r2SCAN gives WRh5 (Cmmm) a formation energy of -0.2 eV atom⁻¹.
r²SCAN+rVV10 predicts that Hf2Ge (I4/mcm) has a formation energy of -0.7 eV atom⁻¹.
r2SCAN predicts that NbGeAs (P4/nmm) has a formation energy of -0.5 eV atom⁻¹.
r²SCAN+U predicts that KBaCd2V3O11 (P21/c) has a formation energy of -2.4 eV atom⁻¹.
r2SCAN predicts that alpha2-Ti3Al has a formation energy of -0.3 eV atom⁻¹. Experimentally, it has a formation enthalpy of -100 kJ/mol.
r²SCAN+U gives NaFeW2O8 (P2/c) a formation energy of -2.1 eV atom⁻¹.
r²SCAN+rVV10 gives NdScSi (I4/mmm) a formation energy of -0.7 eV atom⁻¹.
r2SCAN gives Ba6PdAu2 (Pnnm) a formation energy of -0.5 eV atom⁻¹.